Calculated properties

Formula	Symmetry	Case	Functional	Remark	Result	measured
Mg2Al2Se3Te2	P-3m1	-	r²SCAN+D3(BJ)	-	volume 26 Å³/atom	-
silver copper fluoride (AgCuF6)	No. 148	under biaxial strain of +2.4% in the (11-20) plane, other dimensions fixed	HSE06	without LO-TO splitting	top optical phonon 546 cm-1	-
scandium indium nitride (Sc2InN3)	No. 164	-	PBEsol	without LO-TO splitting	top optical phonon 615 cm-1	-
ZnTiF6	Fm-3m	-	HSE06+BSE	-	binding energy of the lowest direct exciton 2.705 eV; energy of the lowest bright exciton 4.512 eV; refractive index at 589 nm with excitons 1.612	-
CuGe2Sb3	No. 8	-	PBEsol	-	volume 27 Å³/atom	-
LaTa2Ru3 intermetallic	No. 123	-	BEEF-vdW	-	density of states within about 0.4 eV of the Fermi level 0.650 states/eV per atom	-
Ba2InO6P	No. 225	(001) in-plane biaxial strain of +1.5%	r²SCAN	-	computed smallest direct gap 0.957 eV	-
ordered Ge0.25Si0.75	No. 148	under uniaxial strain of +1% in the [0001] direction	HSE06	doubtful	computed band gap 0.2 eV	-
indium gallium antimonide (InGa2Sb3)	No. 25	-	PBEsol	-	energy of formation -0.1 eV/atom	-
FeC2N2S2	C2/m	-	BEEF-vdW	not the ground state	density of states within about 0.2 eV of the Fermi level 0.486 states/eV per atom; spin polarisation near the Fermi level -100 %; largest spin moment on one atom 3.453 μB	ordered moment = 4.95 μB (for Fe, 10 K, neutron powder diffraction)
In2GaAlP4	P-4m2	-	SCAN0	-	computed band gap 3.1 eV	Al0.25Ga0.25In0.5P (alloy, F-43m): band gap = 2.25 eV (disordered alloy, at direct-indirect crossover composition)
LuTi2Al2Ga2 intermetallic	No. 44	-	r²SCAN+SOC	-	volume 17 Å³/atom	-